First-principles data

* LaN2 (P-1): HSE06 magnetization M 0.00 μB per atom
* Ni3Be2Si (P-3m1), gap: HSE06, wavelength: 365, period: 100, width: 30, height: 150: Meep, on PBEsol wire grid polarizer contrast ratio at 365 nm 17.0 dB, WGP transmittance at 365 nm 65 %
* CdAlSbTe (R3m): QSGW calculated bandgap energy 2.14 eV
* ZnAs (Pbca): Slack's formula on r²SCAN's elastic constants lattice thermal conductivity at 300 K from the Slack model 5.37 W m⁻¹ K⁻¹ [measured: thermal conductivity = 2 W/(m K) (295 K, total conductivity measured at 2-400 K)]
* tricopper arsenide (Pm-3m): r²SCAN density 8.66 g/cc, energy above the convex hull of competing phases 46 meV atom⁻¹, energy of cohesion 3.60 eV/atom, D(E_F) 0.28 per eV per atom [measured: Cu3As (domeykite, I-43d): density = 7.81 g/cm³]
* Pr3Co13B2(20-21) slab (P6/mmm): r²SCAN surface energy per unit area 1.84 J m-2
* HoRh3Si7 (R-3c): r²SCAN, from the optical spectrum Drude plasma frequency 1.68 eV
* Sr2Ti6O13 (C2/m): r²SCAN V/N 12.2 Å3/atom [measured: volume = 12.38 Å³/atom (diffraction)]
* ScTi2N2 (R-3m): r²SCAN, for the best-conducting or the mean polarisation (remark: above a zero of ε1 at 0.81 eV that is too damped to count) lowest plasmon energy for the electric field along the most conductive direction or averaged over directions 9.60 eV
* TaFeP (Pnma): r²SCAN+rVV10 V/N 12.3 Å3/atom
* FeCoB2 (Pmc21): r²SCAN modulus of elasticity in shear 155 GPa, E-modulus 392 GPa
* SrTa4O11 (P6322): r²SCAN formation energy per atom -3.22 eV/atom
* LiCuO (I4/mmm), temperature: 300: HSE06 lattice part of the thermal conductivity parallel to c at 300 K (Boltzmann transport theory, HSE06 hybrid DFT) 6.02 W m⁻¹ K⁻¹
* ZnBe3Te4 (I-42m), temperature: 300: HSE06 largest principal value of the lattice thermal conductivity tensor at 300 K (HSE06, phonon BTE) 23.53 W m⁻¹ K⁻¹, HSE06-BTE average κ_lat at 300 K with no isotope scattering 25.63 W m⁻¹ K⁻¹, four-phonon scattering rate normalized to the total rate for heat-carrying phonons at 300 K (BTE at the HSE06 level) 7.2 %, mean free path above which phonons carry half of the heat at 300 K (Boltzmann transport, HSE06) 163.0 nm, κ_ph(300 K) along a from HSE06 Boltzmann transport calculations 23.53 W m⁻¹ K⁻¹, κ_ph,b (300 K, HSE06 BTE) 23.53 W m⁻¹ K⁻¹
* ScZr2Sb (Cmcm): r²SCAN magnetization M 0.00 μB per atom
* chalcopyrite copper aluminum diselenide (I-42d), temperature: 300: r²SCAN lattice thermal conductivity along the c axis at 300 K (BTE, r2SCAN) 6.13 W m⁻¹ K⁻¹